Calculated properties

crystal	space group	case	theory	remark	result	experimental value
SrCdF4	I41/a, #88	-	vdW-DF2	doubtful	hole conductivity effective mass (directional harmonic mean) 4.580 m0	-
Cd3Al3Bi3SeS2	Cm	-	DFT-PBEsol	-	lowest zone-center optical phonon frequency (negative if imaginary) 36.35 1/cm	-
LaAlTe2	Pm, #6	uniaxial strain ε = -1.2% along [001]	DFT-PBEsol	-	E_strained − E_unstrained 1.261 meV/atom; stress along the uniaxial loading direction (positive for tension) -1.208 GPa	-
CsLiZnSe2	I-4m2, #119	-	rSCAN	-	hole conductivity effective mass (directional harmonic mean) 0.626 m0	-
SrTe2	C2/c	-	M11-L	-	calculated band gap 0.95 eV	-
Sn2GePb5	P3m1, #156	-	DFT-r2SCAN	-	volume 37.7 Å^3/atom	-
Pb2CdSn3Se6	C2/m, #12	-	DFT (LDA)	-	calculated band gap 0.15 eV	-
wurtzite BP	P63mc	+1.6% uniaxial strain along [0001], other dimensions held	CAM-B3LYP	-	calculated lowest direct bandgap 6.731 eV	BP (F-43m): smallest direct gap 4.25 eV (film, photo- and electroreflectance)